DFT results

* triclinic La2Ni2I [P-1, #2]: r2SCAN volume 26.4 Å3/atom
* tetragonal NaBaSi2O6 [P4/mmm, #123]: r2SCAN calculated density 5.05 g cm⁻³, decomposition energy ΔE_d (compound minus competing phases) 414 meV atom⁻¹, E_coh 5.39 eV/atom, electronic density of states at the Fermi level N(E_F) 0.20 per eV per atom
* Rb2W4O13 [P6]: HSE06 calculated VBM–CBM gap 3.58 eV
* hexagonal NbBeB [P63/mmc, #194]: r2SCAN ρ(300 K) for 8 nm × 8 nm wire from r2SCAN 46.3 uOhm cm
* hexagonal Ag2Se [P63/mmc, #194]: r2SCAN+rVV10 calculated density 7.46 g cm⁻³, decomposition energy ΔE_d (compound minus competing phases) 105 meV atom⁻¹, E_coh 3.03 eV/atom, electronic density of states at the Fermi level N(E_F) 0.04 per eV per atom; vs measured: Ag2Se (P212121): density 8 g/cm³, cohesive energy 2.91 eV per atom (heats of formation)
* half-Heusler ZrCoSb [F-43m, #216]: r2SCAN, fully quasi-harmonic direction-averaged CLTE at 300 K (full QHA with r2SCAN) 8.0 10⁻⁶/K; vs measured: linear thermal expansion coefficient 8.8 10⁻⁶/K (polycrystal, 96% dense, 300 to 1073 K, push-rod dilatometer)
* trigonal ThNF [P-3m1, #164]: r2SCAN+rVV10 heat of formation -3.12 eV/atom
* monoclinic Hg2Sb4O5Br4 [C2/c, #15]: r2SCAN volume 26.2 Å3/atom
* tetragonal RbNbMoO6 [P41, #76]: r2SCAN direction-averaged CLTE at 300 K (full QHA with r2SCAN) 5.4 10⁻⁶/K, degree of cancellation of the positive thermal expansivity contribution by negative-γ phonon modes at T = 300 K (r2SCAN meta-GGA) 29 %, minimum eigenvalue of the thermal expansion tensor at T = 300 K calculated with r2SCAN -8.4 10⁻⁶/K, maximum directional CTE α_max (r2SCAN, 300 K) 11.4 10⁻⁶/K, minimum axial CTE at 300 K (r2SCAN) -8.4 10⁻⁶/K
* triclinic Sb3AsO6 [P-1, #2]: r2SCAN+rVV10 decomposition energy ΔE_d (compound minus competing phases) 21 meV atom⁻¹
* ScCuSi [P4/nmm]: r2SCAN heat of formation -0.66 eV/atom
* tetragonal AuPbBi [P4/nmm, #129]: r2SCAN resistivity ρ at 300 K 22.3 uOhm cm
* tetragonal Nb2Cu2SiP [P4mm, #99]: PBEsol calculated density 7.61 g cm⁻³, electronic density of states at the Fermi level N(E_F) 0.47 per eV per atom
* orthorhombic K2Au3Pb [Pmma, #51]: LDA volume 26.7 Å3/atom
* monoclinic Cs2TlSbI6 [C2/m, #12]: G0W0 with spin-orbit coupling calculated VBM–CBM gap 1.57 eV
* trigonal CaAlSiH [P3m1, #156]: r2SCAN hydrostatic piezoelectric charge coefficient 12.5 pC/N, lowest eigenvalue of the piezoelectric strain tensor d_3jk (field along polar axis 3) -1.9 pC/N, max. piezoelectric d_shear over all cuts 15.9 pC/N, max. thickness-shear k² 5.7 %
* trigonal NaSiC2 [P-3m1, #164]: r2SCAN magnetic moment 0.00 μB/atom
* triclinic MgAlP8 [P-1, #2]: r2SCAN calculated density 2.72 g cm⁻³, decomposition energy ΔE_d (compound minus competing phases) 66 meV atom⁻¹, E_coh 3.52 eV/atom, electronic density of states at the Fermi level N(E_F) 0.20 per eV per atom
* half-Heusler CuCdSb: r2SCAN+rVV10 calculated density 8.00 g cm⁻³, decomposition energy ΔE_d (compound minus competing phases) 24 meV atom⁻¹, E_coh 2.78 eV/atom, electronic density of states at the Fermi level N(E_F) 0.27 per eV per atom
* NaYRuH6 [F-43m]: r2SCAN magnetic moment 0.00 μB/atom
* Li2CaSiO4 [Cm]: r2SCAN ε_∞ 2.84, frequency of the lowest-lying optic mode at the zone centre 77 cm^-1, top of the phonon spectrum at Γ with the LO–TO correction applied 1025 cm^-1, mean polar phonon frequency 154 cm^-1
* orthoenstatite MgSiO3: r2SCAN calculated density 3.21 g cm⁻³, decomposition energy ΔE_d (compound minus competing phases) -6 meV atom⁻¹, E_coh 6.05 eV/atom; vs measured: density 3.21 g/cm³ (enstatite, orthorhombic)
* rhombohedral Hf2SnC [R-3m, #166]: phonons alone in PBEsol, at 300 K electron mean free path at 300 K 6.1 nm
* trigonal Pd3P2S8 [P-3m1, #164]: HSE06 calculated lowest direct bandgap 2.80 eV
* La5MgPtCu [Amm2]: PBE magnetic moment 0.00 μB/atom
* tetragonal TaNb2Te2 [I4/mmm, #139]: r2SCAN+rVV10 maximum plasma frequency over all directions 4.90 eV, largest minus smallest principal plasma frequency 3.24 eV
* hexagonal RbPb(CO3)F [P-6m2, #187]: r2SCAN0 bandgap calculated with the r²SCAN0 hybrid functional 5.49 eV; vs measured: band gap 4.1 eV (powder, 295 K, diffuse reflectance absorption edge)
* La2C2Cl [P3121]: r2SCAN volume 20.9 Å3/atom
* hexagonal Fe2B3 [P63/mmc, #194], compare: mixture: PBE volume per atom (PBE) 7.87 Å3/atom, energy of formation calculated with the PBE functional -0.248 eV/atom
* Li2Ti2CO2 [R-3m]: r2SCAN+rVV10 volume 9.0 Å3/atom
* cubic Tl2MnVCl6 [Fm-3m, #225]: r2SCAN+U+rVV10 calculated density 4.93 g cm⁻³, decomposition energy ΔE_d (compound minus competing phases) 26 meV atom⁻¹
* lithium sodalite (Li4Al3Si3O12Cl): r2SCAN+rVV10 static dielectric constant ε_0 5.0